DFT results

DFT-r2SCAN gives Cu2AuSn4 in No. 166 (under 2.5 GPa) a theoretical band gap of 0.00 eV.

PBEsol+SOC gives ZrNb2SiC4 in No. 156 a theoretical band gap of 0.00 eV.

DFT-HSE06 predicts that CaSr2RhO5 in No. 71 has a theoretical band gap of 0.00 eV.

DFT-r2SCAN predicts that BaBiF6 in No. 166 (under 2 GPa) has a theoretical band gap of 0.00 eV.

DFT-r2SCAN gives FeCo2Ga4 in No. 139 (remark: doubtful) a theoretical band gap of 0.00 eV.

DFT (LDA) predicts that AuCu2GeTe4 in No. 40 has a theoretical band gap of 0.00 eV.

rev-vdW-DF2 predicts that HfTa2Te6 in No. 12 (under 2 GPa) has a theoretical band gap of 0.00 eV.

r2SCAN+rVV10 gives ZrVSnS6 in No. 156 a theoretical band gap of 0.00 eV.

PBEsol+DMFT predicts that MnFe6Ge in P-6m2 (+3.6% uniaxial strain along [11-20]) has a theoretical band gap of 0.00 eV.

SG4 predicts that Mo3Al2C in No. 213 has a theoretical band gap of 0.00 eV. Measurements on it find a band gap of 0 eV (a metal, no gap).

DFT (LDA) predicts that Li6PO5Cl in F-43m has a theoretical band gap of 5.78 eV.

DFT-HSE06 gives Sr2Au3Ag4 in No. 69 (+1.5% axial strain along [001] at fixed cross-section) a theoretical band gap of 0.00 eV.

DD-RSH-CAM+SOC gives Pb4SbBr5 in No. 12 (lattice parameters set to Ba4SbBr5 values) a theoretical band gap of 0.55 eV.

DFT-HSE06 gives Co6Mg3Al2Si in No. 71 a theoretical band gap of 0.00 eV.

DFT-r2SCAN gives TlBiSTe in No. 160 (lattice parameters set to KBiSTe values) a theoretical band gap of 0.84 eV.

DFT-HSE06 predicts that URu2Si2 in No. 139 (remark: not the ground state) has a theoretical band gap of 0.00 eV. When it is measured, the band gap is 0 eV (a metal, no gap).

SCAN0 gives kesterite Cu2ZnSnSe4 in No. 82 a theoretical band gap of 1.51 eV. Experimentally, it has a band gap of 1.0 eV (direct).

OFR2 predicts that CaH2 in No. 136 has a theoretical band gap of 3.06 eV.

vdW-DF3-opt2 gives Ag3Sn2 in No. 12 a theoretical band gap of 0.00 eV.

DFT (LDA) predicts that Ti2VNi3 in R-3m has a theoretical band gap of 0.00 eV.

DFT-r2SCAN predicts that Fe6Cu3PdMn2 in No. 123 has a theoretical band gap of 0.00 eV.

DFT-r2SCAN predicts that Na2AuCoO4 in No. 6 (under 4 GPa) has a theoretical band gap of 1.31 eV.

rVV10 predicts that C6H10S2 in No. 14 (biaxial ε_∥ = -0.75%, (001) plane) has a theoretical band gap of 3.01 eV.

EV93 predicts that Ba3In2Ge4 in No. 12 has a theoretical band gap of 0.00 eV.